Calculated properties

VPd2Pt2 (P4/n), 2 + 2 superlattice / r²SCAN / density of states within about 0.4 eV of the Fermi level 1.028 states/eV per atom
hexagonal Pd<sub>2</sub>S (P6<sub>3</sub>/mmc) / PBEsol / density of states within about 0.4 eV of the Fermi level 0.562 states/eV per atom / shear modulus (Hill average) 34.79 GPa / Young's modulus (Hill average) 97.20 GPa / elastic constant C11 175.9 GPa / elastic constant C12 142.0 GPa / elastic constant C13 139.7 GPa
TaWRu4In2 (R-3m), 1 + 1 superlattice / PBEsol / density of states within about 0.4 eV of the Fermi level 0.798 states/eV per atom
tetragonal FeMnTa<sub>8</sub>P<sub>2</sub> (P422), superlattice with a 1 + 1 repeat / MS0 / density of states within about 0.4 eV of the Fermi level 0.759 states/eV per atom / spin polarisation near the Fermi level -8.81 % / largest spin moment on one atom 1.382 μB
TaPdPtNi (P4/nmm), 1 + 1 superlattice / PBEsol / density of states within about 0.4 eV of the Fermi level 0.473 states/eV per atom
B2 cobalt monoaluminide / r²SCAN (remark: doubtful: the average over energy may be far from the value at the Fermi level itself, and can even change the other way) / density of states within about 0.4 eV of the Fermi level 0.461 states/eV per atom
orthorhombic Nb<sub>4</sub>ScZrHf<sub>2</sub> (Cmm2), superlattice with a 1 + 1 repeat / r²SCAN / density of states within about 0.4 eV of the Fermi level 1.395 states/eV per atom
tetragonal Ru<sub>2</sub>MnSb (P4/mmm) / LDA / density of states within about 0.4 eV of the Fermi level 0.661 states/eV per atom / spin polarisation near the Fermi level 47.57 % / largest spin moment on one atom 3.322 μB; vs lab value: Ru2MnSb (Fm-3m): ordered moment = 4.4 μB (for Mn, neutron diffraction)
tetragonal GaAlFe<sub>2</sub>Co<sub>4</sub> (P4/mmm), superlattice with a 1 + 1 repeat / PBEsol+SOC / density of states within about 0.4 eV of the Fermi level 0.504 states/eV per atom / largest spin moment on one atom 2.726 μB / largest orbital moment on one atom, in size 0.051 μB
orthorhombic InCuAu<sub>4</sub> (Cmmm) / r2SCAN+SOC / density of states within about 0.4 eV of the Fermi level 0.286 states/eV per atom
orthorhombic NiNb (Pmma) / TM / density of states within about 0.4 eV of the Fermi level 0.993 states/eV per atom
PdRhAl4 (P4/nmm), 2 + 2 superlattice / HSE06 / density of states within about 0.4 eV of the Fermi level 0.347 states/eV per atom
InBi (P4/nmm) / LDA (VWN) / density of states within about 0.4 eV of the Fermi level 0.356 states/eV per atom
tetragonal AuHf<sub>3</sub> (P4/mmm) / WC / density of states within about 0.4 eV of the Fermi level 0.855 states/eV per atom
orthorhombic Cu<sub>5</sub>Mn (Amm2) / LDA (remark: not the ground state) / density of states within about 0.4 eV of the Fermi level 0.475 states/eV per atom / spin polarisation near the Fermi level -30.83 % / largest spin moment on one atom 3.416 μB
orthorhombic AgBaS<sub>2</sub> (Cmcm) / HSE12+SOC / density of states within about 0.4 eV of the Fermi level 0.237 states/eV per atom
trigonal sodium titanium disulfide (P-3m1) / LDA / density of states within about 0.4 eV of the Fermi level 0.570 states/eV per atom
hexagonal Ti<sub>4</sub>GeC<sub>2</sub>P (P-6m2) / PBEsol / density of states within about 0.4 eV of the Fermi level 0.415 states/eV per atom
hexagonal InAu<sub>3</sub>Cu<sub>3</sub>Ag (P-6m2), superlattice with a 1 + 1 repeat / HSE06 (remark: doubtful: the k-mesh, or the interpolation on it, may be too coarse) / density of states within about 0.4 eV of the Fermi level 0.201 states/eV per atom
antiperovskite AlLu<sub>3</sub>C / MS2 / density of states within about 0.4 eV of the Fermi level 0.300 states/eV per atom
orthorhombic SnInTi<sub>6</sub> (Pmm2), superlattice with a 1 + 1 repeat / MS-B86bl / density of states within about 0.4 eV of the Fermi level 1.049 states/eV per atom
TiNbIr2SiGe (P3m1), 1 + 1 superlattice / r²SCAN (remark: doubtful: the cells may differ in a second way, such as a distortion that only some of them made, so their differences needn't come from the stated change) / density of states within about 0.4 eV of the Fermi level 0.430 states/eV per atom
orthorhombic MoAsP (Pca2<sub>1</sub>), superlattice with a 2 + 2 repeat / r²SCAN / density of states within about 0.4 eV of the Fermi level 0.223 states/eV per atom
Cu3Ag3Sn2 (P21/m), 2 + 2 superlattice / LDA / density of states within about 0.4 eV of the Fermi level 0.278 states/eV per atom
Ru3Co2Ni (P3m1) / PBEsol / density of states within about 0.4 eV of the Fermi level 1.019 states/eV per atom / spin polarisation near the Fermi level -26.63 % / largest spin moment on one atom 1.756 μB
Nb2V2PdIn (Cmm2), 2 + 2 superlattice / PBEsol / density of states within about 0.4 eV of the Fermi level 0.825 states/eV per atom
monoclinic Sn<sub>2</sub>Au<sub>2</sub>Ca (C2/m) / optPBE-vdW / density of states within about 0.4 eV of the Fermi level 0.376 states/eV per atom
tetragonal yttrium nickel borocarbide (I4/mmm) / WC / density of states within about 0.4 eV of the Fermi level 0.427 states/eV per atom
orthorhombic PtCoRuNb (Pmmm) / revTPSS / density of states within about 0.4 eV of the Fermi level 0.746 states/eV per atom
Hf2CoPt (P21/m) / PBEsol / density of states within about 0.4 eV of the Fermi level 0.694 states/eV per atom
tetragonal Ga<sub>2</sub>ZnCu<sub>4</sub>Mn (P4/mmm) / AM05 / density of states within about 0.4 eV of the Fermi level 0.367 states/eV per atom / spin polarisation near the Fermi level -12.20 % / largest spin moment on one atom 3.146 μB
orthorhombic PtPdMo (Cmmm), superlattice with a 1 + 1 repeat / PBEsol / density of states within about 0.4 eV of the Fermi level 0.751 states/eV per atom / shear modulus (Hill average) 118.2 GPa / Young's modulus (Hill average) 307.7 GPa / Poisson's ratio (Hill average) 0.302 / longitudinal speed of sound in a polycrystal 5.289 km/s / transverse speed of sound in a polycrystal 2.819 km/s